{"formula": "CrB-type CaSi", "sg": "Cmcm, No. 63", "xc": "PBEsol", "remark": "without LO-TO splitting", "top zone-centre optical mode [cm^-1]": 382, "measured": "CaSi (Cmcm): highest zone-centre phonon = 355.9 cm⁻¹ (film, micro-Raman at room temperature)"}
{"formula": "LaPdZnGe2", "sg": "I-4m2", "case": "-2% biaxial strain in the (110) plane", "xc": "HSE06", "remark": "without LO-TO splitting", "top zone-centre optical mode [cm^-1]": 247}
{"formula": "AlSiTe3", "sg": "P-31m, No. 162", "xc": "rVV10", "remark": "without LO-TO splitting", "top zone-centre optical mode [cm^-1]": 476}
{"formula": "NbPd2Al", "sg": "P4/mmm, No. 123", "case": "P = 2 GPa", "xc": "HISS", "remark": "without LO-TO splitting", "top zone-centre optical mode [cm^-1]": 314}
{"formula": "rutile GeO2", "case": "[110] axis strained uniaxially by -2%", "xc": "LDA", "remark": "without LO-TO splitting", "top zone-centre optical mode [cm^-1]": 868, "measured": "unstrained GeO2 (rutile-type, P42/mnm): highest zone-centre phonon = 873 cm⁻¹ (300 K, micro-Raman spectroscopy)"}
{"formula": "BaSrGe", "sg": "F-43m, No. 216", "case": "fixed BaSrSi cell", "xc": "PBEsol", "remark": "without LO-TO splitting", "top zone-centre optical mode [cm^-1]": 117}
{"formula": "POFCl2", "sg": "P21/c, No. 14", "case": "P = 8 GPa", "xc": "HSE06+D3(BJ)", "remark": "without LO-TO splitting", "top zone-centre optical mode [cm^-1]": 1364}
{"formula": "AgScS2", "sg": "P-4m2", "xc": "vdW-DF", "remark": "without LO-TO splitting", "top zone-centre optical mode [cm^-1]": 320}
{"formula": "Ni2CuSn", "sg": "I4/mmm, No. 139", "case": "ε_biax = -1% in the (001) plane", "xc": "r2SCAN", "remark": "without LO-TO splitting", "top zone-centre optical mode [cm^-1]": 245}
{"formula": "ordered W0.5Mo2.5Nb", "sg": "I4/mmm, No. 139", "xc": "PET-OMAD-S (machine-learned potential)", "remark": "without LO-TO splitting", "top zone-centre optical mode [cm^-1]": 269}
{"formula": "LaScPt2Zn", "sg": "I-4m2, No. 119", "case": "ε_biax = -1.5% in the (001) plane", "xc": "PBEsol", "remark": "without LO-TO splitting", "top zone-centre optical mode [cm^-1]": 249}
{"formula": "BaMgPd2Cd2", "sg": "P-3m1, No. 164", "case": "fixed BaMgPd2Zn2 cell", "xc": "r2SCAN", "remark": "without LO-TO splitting", "top zone-centre optical mode [cm^-1]": 250}
{"formula": "ordered AlTlS0.5Se1.5", "sg": "P3m1, No. 156", "xc": "LDA", "remark": "without LO-TO splitting", "top zone-centre optical mode [cm^-1]": 389}
{"formula": "Y6PO12", "sg": "R-3, No. 148", "xc": "PBEsol", "remark": "without LO-TO splitting", "top zone-centre optical mode [cm^-1]": 654}
{"formula": "zinc-blende ZnSe", "sg": "F-43m, No. 216", "case": "P = 1 GPa", "xc": "Stillinger-Weber (force field)", "remark": "without LO-TO splitting", "top zone-centre optical mode [cm^-1]": 343, "measured": "ZnSe (zinc blende, F-43m) at ambient pressure: highest zone-centre phonon = 205 cm⁻¹ (powder, 300 K, Raman scattering)"}
{"formula": "La2BiO2", "sg": "I4/mmm", "case": "+3.38% shear strain between [001] and [100]", "xc": "PET-OMAD-S (machine-learned potential)", "remark": "without LO-TO splitting", "top zone-centre optical mode [cm^-1]": 445}